Pd2HgAg (C2/m) by DFT (PBE) → shortest Ag–neighbor distance in the first coordination shell 2.849 Å, distance from Ag to its farthest first-shell neighbor 2.986 Å
monoclinic ordered Hf$_{0.6}$Zr$_{0.4}$N (C2/m, monoclinic), under uniaxial strain of -3% in the [100] direction by DFT (r2SCAN) → cell parameter a 10.34 Å, lattice parameter b 3.240 Å, lattice parameter c 7.892 Å, mass per unit volume 11.30 g cm⁻³, average nearest-neighbor distance ⟨d$_{NN}$⟩ 2.235 Å, shortest N–neighbor distance in the first coordination shell 2.211 Å
tetragonal HfSiSe (hafnium silicon selenide) (P4/nmm, tetragonal), +2% biaxial strain parallel to (001) by PET-OMat-S (machine-learned potential) → average volume per atom 18.5 Å³ per atom [measured: unstrained HfSiSe (P4/nmm): volume = 18.27 Å³/atom (diffraction)]
hexagonal ordered InTe$_{0.5}$Se$_{0.5}$ (P6$_{3}$mc, hexagonal) by PET-OMAD-S+D3(BJ) (machine-learned potential) (remark: without LO-TO splitting) → maximum zone-center phonon frequency (no LO-TO splitting) 216 cm-1
rutile niobium(IV) oxide (P4$_{2}$/mnm, tetragonal) by BLYP → average volume per atom 12.4 Å³ per atom [measured: NbO2 (I41/a): volume = 11.71 Å³/atom (diffraction)]
rhombohedral As$_{2}$CaHf (R$\bar{3}$m, rhombohedral) by MACE-MPA-0 (machine-learned potential) (remark: without LO-TO splitting) → maximum zone-center phonon frequency (no LO-TO splitting) 207 cm-1
tetragonal ordered PbZr$_{0.5}$Ti$_{0.5}$O$_{3}$ (P4mm, tetragonal), under uniaxial strain of -3% in the [110] direction by DFT (PBEsol) (remark: doubtful: it relaxed to a cell whose proportions differ from the given one's by over 8%) → m$_{h}$* (harmonic average over directions) 0.497 m₀, E$_{strain}$ 6.273 meV per atom, σ$_{uniaxial}$ (tensile > 0) -4.767 GPa
SnGe7 (P-43m), on the lattice of SnSi7 by DFT (PBE) → G$_{H}$ 43.18 GPa, VRH Young's modulus 113.4 GPa, second-order elastic constant C$_{11}$ 142.2 GPa, second-order elastic constant C$_{12}$ 80.35 GPa, second-order elastic constant C$_{44}$ 54.00 GPa, Poisson's ratio from the Hill-averaged bulk and shear moduli 0.313
Ag2AlInTe4 (I-4) by DFT (r2SCAN) → CBM effective mass 0.11 m₀
monoclinic Au$_{3}$BiIn (P2/m, monoclinic), -1% biaxial strain parallel to (001) by DFT (PBEsol) (remark: doubtful) → E$_{strain}$ 1.034 meV per atom
anatase TiO2 (I41/amd), +3% biaxial strain in the (001) plane by hybrid DFT (HSE06) → computed band gap 3.39 eV [measured: unstrained TiO2 (anatase, I41/amd): band gap = 3.3 eV (298 K, stated as direct)]
rhombohedral NO$_{3}$Sc$_{3}$ (R$\bar{3}$m, rhombohedral) by MACE-MPA-0 (machine-learned potential) → bulk modulus B$_{0}$ 155 GPa
cubic ordered Sn$_{0.375}$Si$_{0.625}$ (P$\bar{4}$3m, cubic), under uniaxial strain of -1.2% in the [111] direction by GFN1-xTB (tight binding) (remark: without LO-TO splitting) → maximum zone-center phonon frequency (no LO-TO splitting) 446 cm-1
CrO$_{2}$Pd delafossite by DFT-LDA (remark: not the ground state) → computed band gap 0.00 eV [measured: band gap = 0 eV (a metal, no gap)]
Ga4PAs3 (Pc), +1% biaxial strain in the (010) plane by PW91 (remark: doubtful: the gap is so narrow that the bands may be inverted) → m$_{h}$* (harmonic average over directions) 0.048 m₀
Fe2Co3Cu3 (P4mm) by SevenNet-0 (machine-learned potential) → lowest optical phonon frequency at Γ (imaginary shown as negative) 107.3 cm-1